{"compound": "NaAgMnTe2", "space_group": "P3m1", "system": "Bi_Te defect (next to 1 Ag and 3 Mn), 1/12 substitution", "method": "DFT-r2SCAN", "remark": "not the ground state", "lattice constant a [Å]": 4.548, "lattice constant c [Å]": 7.759, "mean distance from the doped site to its 4 nearest neighbours [Å]": 2.863, "change in volume per atom [%]": 0.009}
{"compound": "Zr4FeAg", "system": "(110) film, about 9 Å thick, with Ti for the outermost Zr", "method": "DFT-PBEsol", "mean distance to the nearest neighbour [Å]": 2.570, "height between the outermost atoms [Å]": 7.883, "distance from a replaced site to the nearest atom of the rest of the film [Å]": 2.229}
{"compound": "ScRu2CoGa4", "space_group": "R-3m", "system": "Ir_Co defect, 1/4 substitution", "method": "PET-OMat-S (machine-learned potential)", "substitution energy [eV]": -0.38}
{"compound": "sphalerite (zinc sulfide)", "method": "DFT-PBEsol", "lattice constant a [Å]": 5.358, "density [g/cm³]": 4.208, "mean distance to the nearest neighbour [Å]": 2.320, "mean distance from S to its 4 nearest neighbours [Å]": 2.320, "observed": "a = 5.41 Å (quoted from Landolt-Börnstein), density = 4.088 g/cm³ (sphalerite, at STP)"}
{"compound": "Ti4Ni2O", "space_group": "Fd-3m", "system": "Hf substituting for Ti (16-fold site), 1 in 16", "method": "HISS", "net spin moment of the cell [μB]": 12.84, "largest spin moment on one atom [μB]": 0.633}
{"compound": "silver indium selenide", "space_group": "R-3m", "system": "As_In defect, 1/7 substitution", "method": "r²SCAN+rVV10", "substitution energy [eV]": 1.29}
{"compound": "Ta3Mo4", "space_group": "R-3m", "system": "(0001) surface, 13.0 Å film", "method": "DFT-HSE06", "remark": "doubtful: it includes the strain energy of another functional's geometry", "surface energy [J/m²]": 3.88}
{"compound": "silver indium telluride", "space_group": "R3m", "method": "PET-MAD-S 1.6 (machine-learned potential)", "volume [Å³ per atom]": 34.1, "observed": "AgInTe2 (I-42d): volume = 33.02 Å³/atom (diffraction)"}
{"compound": "NaLiBe2P2", "space_group": "P-3m1", "method": "r²SCAN+rVV10", "calculated widest gap near the Fermi level [eV]": 1.833, "calculated gap between filled and empty levels [eV]": 1.833}
{"compound": "PdNiAuIn2 (11-20)", "space_group": "P3m1", "system": "film 6.6 angstroms in thickness", "method": "DFT-r2SCAN", "surface energy [J/m²]": 0.96}
{"compound": "BaNi3P2 (100)", "space_group": "C2/m", "system": "film 19.8 angstroms in thickness", "method": "DFT-PBEsol", "surface energy [J/m²]": 1.24}
{"compound": "UWB4", "space_group": "Cmmm", "system": "neutral Vac_U defect, 24 atoms/cell", "method": "DFT-r2SCAN", "remark": "doubtful", "net spin moment of the cell [μB]": 4.469}